| formula | space group | case | functional | remark | result | experiment |
|---|---|---|---|---|---|---|
| K2ClBr | R-3m | (11-20) surface, 8.8 Å film | PBE | - | electron affinity 1.62 eV | - |
| CsBrF6 | R-3 | (11-20) surface, thickness t = 11.9 Å | r²SCAN+D3(BJ) | doubtful: it includes the strain energy of another functional's geometry | surface formation energy 0.11 J m-2 | - |
| Hg3SeTe2 | P3m1 | (11-20) surface, thickness t = 9.0 Å | PBEsol | - | surface formation energy 0.16 J m-2 | - |
| NbVO4 | P-42_1m | (100) surface, thickness t = 7.0 Å | PBEsol | - | N(E) within ~0.2 eV of EF 0.494 states/eV per atom; spin polarization near the Fermi level 87.86 %; largest local spin magnetic moment μ_spin 0.999 μ_B | - |
| AlGaN2 | P3m1 | - | PET-OMAD-S+D3(BJ) (machine-learned potential) | - | formation enthalpy -1.11 eV atom⁻¹ | - |
| Pb3Cd2Se5 | C2/m | (010) surface, 9.0 Å film | LDA | doubtful: it includes the strain energy of another functional's geometry | surface formation energy 0.40 J m-2 | - |
| SiC | Pmma | - | MACE-MPA-0 (machine-learned potential) | - | cell volume per atom 10.7 Å³ per atom | SiC (R3m): volume = 10.33 Å³/atom (diffraction) |
| Sn2Ge2SeS7 | - | free-standing 2D crystal | PBE+D3(BJ) | - | hole effective mass mh* harmonically averaged over directions 0.404 m_0 | - |